Computed values

We ran PET-OMat-S (machine-learned potential) on 1T-palladium diselenide and found that its V/N is 20.7 Å³ per atom. Experiment gives PdSe2 (Pbca) a volume of 21.20 Å³/atom (diffraction).
When nitrogen at the sulfur position in AgPd3S4 in P4_2/m (1/16 substitution) is calculated with PET-OMAD-S+D3(BJ) (machine-learned potential), the ΔE_sub is 3.01 eV.
We ran TM on a neutral hafnium-site vacancy in Mn3Hf2Ge in R-3m (pure-element reservoirs, 24-atom supercell) (remark: doubtful: it includes the strain energy of another functional's geometry) and found that its defect formation enthalpy ΔHf is 4.20 eV.
We ran BEEF-vdW on the (11-20) face of Y2Cu2GeSn in P3m1 (8.7 Å slab) (remark: doubtful) and found that its near-Fermi-level density of states (DOS, window half-width ≈ 0.2 eV) is 0.385 states/eV per atom.
When the (11-20) surface of Y2AuCuSi2 in P-6m2 (4.2 Å film) is calculated with r²SCAN, the VBM depth below vacuum is 4.10 eV.
We ran optB88-vdW on a neutral Zn interstitial in BaSrZn2SiSn in P3m1 (24-atom cell, from the pure elements) (remark: doubtful: it includes the strain energy of another functional's geometry) and found that its defect formation enthalpy ΔHf is 0.67 eV.
When Ga3Al3NP3As2 in Pm is calculated with r²SCAN, the CBM effective mass is 0.15 m0.
When the (100) surface of Ag3CuIn in Pnma (13.9 Å film) is calculated with GGA-PBEsol, the surface energy γ is 1.23 J/m^2.
When IrRu5Ti6 in Immm is calculated with MS-PBEl (remark: doubtful: it includes the strain energy of another functional's geometry), the ΔHf is -0.85 eV per atom.
When a (110)-oriented slab of MnTlCs2Cl6 (thickness: approx. 8 Å, indexing: ordered cell) is calculated with LDA, the WF is 5.07 eV.
We ran HSE on germanium at the tantalum position in beta-TaNO in P2_1/c (1/8 substitution) and found that its computed energy gap between occupied and unoccupied states is 1.796 eV, its total spin moment ms of the cell is 1 Bohr magnetons and its largest on-site spin moment is 0.513 Bohr magnetons.
We ran HSE on the (10-10) face of dihafnium nitride (Hf2N) in P-3m1 (16.7 Å slab) and found that its computed VBM–CBM gap is 0.00 eV.
When the (11-20) face of RhLiKF6 in P312 (7.8 Å slab) is calculated with SevenNet-0 (machine-learned potential), the surface energy γ is 0.63 J/m^2.
When CaNi2Cu4 in I4/mmm is calculated with GGA-PBEsol, the V/N is 13.1 Å³ per atom.
We ran GGA-PBEsol on the (0001) face of Pt3Mn in P6_3/mmc (6.7 Å slab) and found that its WF is 5.41 eV.
We ran r²SCAN on AlGaYLa in F-43m and found that its near-Fermi-level density of states (DOS, window half-width ≈ 0.4 eV) is 0.426 states/eV per atom.
When a neutral strontium-on-silver antisite defect in Ag2SrBa2 in P4/mbm (30 atoms per supercell) is calculated with r²SCAN, the maximum change in position of a host atom is 0.276 Å.
When selenium at the phosphorus position (next to 1 Al and 3 In) in Al3InP2As2 in P3m1 (1/18 substitution) is calculated with GGA-PBEsol, the ΔE_sub is 0.42 eV.
We ran r²SCAN on the (100) face of TiNaK2OF5 in I4mm (5.9 Å slab) and found that its surface energy γ is 0.44 J/m^2.
When oxygen at the carbon position in Ge2Si5C in Amm2 (1/4 substitution) is calculated with r²SCAN, the ΔE_sub is -2.42 eV.
We ran HSE on cadmium at the gold position (site 1 of 3) in AlAu3Y4 in Pmm2 (1/12 substitution) and found that its near-Fermi-level density of states (DOS, window half-width ≈ 0.4 eV) is 0.654 states/eV per atom.
When a substitutional bismuth atom in aluminum (Al) in I4/mmm (1/36 substitution) is calculated with GGA-PBEsol, the near-Fermi-level density of states (DOS, window half-width ≈ 0.4 eV) is 0.402 states/eV per atom.
We ran PET-MAD-S 1.6 (machine-learned potential) on GaAlCuTi6 in P-6 and found that its isotropic shear modulus μ (Hill approximation) is 58.43 GPa, its Hill Young's modulus EH is 149.6 GPa, its maximum zone-centre vibrational frequency of the computational cell is 369.2 cm⁻¹, its mixing energy relative to Ti6CuGa2 and Ti6CuAl2 in the P-62m structure is -0.374 meV per atom, its ν (Hill average) is 0.280 and its longitudinal wave velocity of the polycrystalline aggregate is 6.141 km s⁻¹.
When zinc at the bismuth position (site 3 of 4) in Ta2Bi4O11 in P-1 (1/8 substitution) is calculated with optB88-vdW (remark: doubtful: it includes the strain energy of another functional's geometry), the ΔE_sub is 1.30 eV.